Calculated properties

RS-DDH gives CsO4Br (F-43m, cubic) (on the lattice of CsO4Cl) a calculated bandgap energy of 8.0 eV.
HISS gives Mn6InGaC2 (Fm-3m, cubic) a calculated bandgap energy of 0.0 eV.
DFT-HSE06 predicts that RbAuF6 (R-3m, rhombohedral) (on the lattice of CsAuF6) has a calculated bandgap energy of 4.7 eV.
DFT (LDA) gives Al2In2PAsSb2 (Fmm2, orthorhombic) (remark: doubtful: the gap is so narrow that the bands may be crossed or inverted) a calculated bandgap energy of 0.1 eV.
PBEsol+DMFT predicts that LuScTi4Co6 (I4/mmm, tetragonal) has a calculated bandgap energy of 0.0 eV.
AM05 gives MgAg2SnTe4 (I-42m, tetragonal) (remark: doubtful: the gap is so narrow that the bands may be crossed or inverted) a calculated bandgap energy of 0.1 eV.
HISS predicts that NaZn2AlTe4 (I-42m, tetragonal) has a calculated bandgap energy of 2.5 eV.
DFT-HSE06 predicts that Cd2Zn6S5Se3 (P3m1, trigonal) has a calculated bandgap energy of 1.9 eV.
optB88-vdW gives HfRu2In (P4/mmm, tetragonal) a calculated bandgap energy of 0.0 eV.
DFT-HSE06 predicts that ordered Cd0.25Hg0.75Te (I-42m, tetragonal) (at 1 GPa) has a calculated bandgap energy of 0.4 eV.
DFT-HSE06 gives HfSiGe2O8 (Cmmm, orthorhombic) (on the lattice of HfTiGe2O8) a calculated bandgap energy of 3.6 eV.
HSEsol gives W2Co3Cu (R-3m) (on the lattice of Nb2Co3Cu) a calculated bandgap energy of 0.0 eV.
DFT-HSE06 gives ZrMoW2N2 (Amm2, orthorhombic) a calculated bandgap energy of 0.0 eV.
DFT-HSE06 predicts that YHfCu2 (P4/mmm, tetragonal) (on the lattice of YHfZn2) has a calculated bandgap energy of 0.0 eV.
DFT-HSE06 gives YAlO3 (R-3c, rhombohedral) a calculated bandgap energy of 6.8 eV.
GLLB-SC gives HfZrSnS6 (Cm) (+2% biaxial strain in the (001) plane) a calculated bandgap energy of 1.5 eV.
DFT-r2SCAN gives BaCaAg2P2 (P-3m1, trigonal) a calculated bandgap energy of 0.3 eV.
r2SCAN-L gives HfNiSn (P63/mmc) a calculated bandgap energy of 0.0 eV. In experiments on HfNiSn (F-43m), the band gap is 0.49 eV (roughly, above 200 K, from the activation of conduction, on a single crystal).
DFT-PBEsol gives Au2HgSnS3Te (Cm) a calculated bandgap energy of 0.0 eV.
DFT-PBEsol predicts that InAl2NAs2 (P3m1) (+1.5% biaxial strain in the (0001) plane) has a calculated bandgap energy of 0.0 eV.
HSE06+D3 gives CuAu-ordered CuAlSe2 (+1.6% uniaxial strain along [110]) a calculated bandgap energy of 2.1 eV. When unstrained CuAlSe2 (chalcopyrite, I-42d) is measured, the band gap is 2.7 eV (direct).
MN15-L gives In2AlP2As (I-4m2, tetragonal) a calculated bandgap energy of 1.6 eV.
r2SCANh predicts that CsZnAs (P63/mmc) has a calculated bandgap energy of 1.2 eV.
DFT-HSE06 predicts that Ti6Ga2C (P4/mmm, tetragonal) has a calculated bandgap energy of 0.0 eV.
QSGW predicts that Ba2AlNbO6 (Fm-3m, cubic) has a calculated bandgap energy of 5.7 eV.
DFT-HSE06 gives Si2Ge3 (R-3m) a calculated bandgap energy of 0.9 eV. Experimentally, Si0.4Ge0.6 (alloy, amorphous) has an optical gap of 1.53 eV (film, hydrogenated (about 10 at.% H), E04 gap (absorption 10^4 cm-1), photothermal deflection spectroscopy).
DFT-HSE06 gives CsSnO6I (P312, trigonal) a calculated bandgap energy of 4.3 eV.
DFT-HSE06 predicts that BaLuO6Br (P312) (on the lattice of BaLuO6I) has a calculated bandgap energy of 2.7 eV.
r2SCAN+D3(BJ) predicts that In2Al3P4As (Imm2, orthorhombic) has a calculated bandgap energy of 1.8 eV.
HSE06+D3(BJ) gives TlGaSSe (R3m) a calculated bandgap energy of 0.8 eV.
LAK predicts that Sc2GaN3 (P-3m1, trigonal) (-0.5% biaxial strain in the (0001) plane) has a calculated bandgap energy of 1.4 eV.
BEEF-vdW gives BaMgZn2Ge2 (C2/m) a calculated bandgap energy of 0.0 eV.